LDA run on orthorhombic TaIrSi in Pnma, orthorhombic, Zr substitutional on Ta, site fraction 1/8 (remark: doubtful: it includes the strain energy of another functional's geometry) finished: energy of substitution = -0.97 eV
LAK run on D019 Ti3Al, (10-10) facet, film thickness 9.9 Å (remark: doubtful: it includes the strain energy of another functional's geometry) finished: γ_surf = 2.22 J m-2
LDA run on orthorhombic Zr2CoNiPd2Ge3 in Amm2, orthorhombic finished: DOS within ~0.4 eV of E_F = 0.627 states/eV per atom
r²SCAN run on orthorhombic TaTi2Fe3As3 in Amm2, orthorhombic finished: formation enthalpy = -0.45 eV/atom
LDA run on Zr2PtSi2 in P4/mbm (remark: doubtful: it includes the strain energy of another functional's geometry) finished: formation enthalpy = -1.09 eV/atom
SOGGA run on Fe5Ge in P-3m1, neutral Fe vacancy (next to 11 Fe and 3 Ge), 36-atom cell, Fe-rich (remark: doubtful: it includes the strain energy of another functional's geometry) finished: defect formation energy = 1.55 eV
LDA run on Ni3Ge2 in R-3m finished: DOS within ~0.2 eV of E_F = 0.583 states/eV per atom
LDA run on cubic Na2LiCoH6 in Fm-3m, cubic (remark: doubtful: it includes the strain energy of another functional's geometry) finished: formation enthalpy = -0.47 eV/atom
SevenNet-0 (machine-learned potential) run on tetragonal SrPdAuAsBi in P4/nmm, tetragonal finished: atomic volume = 25.1 Å³ per atom
SevenNet-l3i5 (machine-learned potential) run on rhombohedral Cs3K2AgSb2 in R-3m, rhombohedral, (11-20) facet, film thickness 9.3 Å finished: γ_surf = 0.12 J m-2
HSE run on TaNO in I41md finished: atomic volume = 13.0 Å³ per atom [measured: TaNO (P21/c): volume 10.66 Å³/atom (diffraction)]
PET-OMAD-S (machine-learned potential) run on tetragonal InCu5Ga2 in I4/mmm, tetragonal (remark: doubtful: it relaxed to a cell whose proportions differ from the given one's by over 8%) finished: formation enthalpy = 0.00 eV/atom
r²SCAN run on tetragonal Pt3Au in P4/mmm, tetragonal finished: formation enthalpy = 0.04 eV/atom
optB88-vdW run on hexagonal Nb4GaC2P in P-6m2, hexagonal, (11-20) facet, film thickness 6.4 Å finished: WF = 3.71 eV
ωB97X run on n = 2 Ruddlesden–Popper Sr3Ti2O7, Bi substitutional on Ti, site fraction 1/8 finished: theoretical largest E_g near the Fermi energy = 2.242 eV, theoretical electronic gap between occupied and empty levels = 0.000 eV [measured: undoped Sr3Ti2O7 (I4/mmm): band gap 3.14 eV (powder, UV-visible diffuse reflectance)]
GGA-PBEsol run on monoclinic AgHg2GaSeS3 in Cm, monoclinic finished: formation enthalpy = -0.33 eV/atom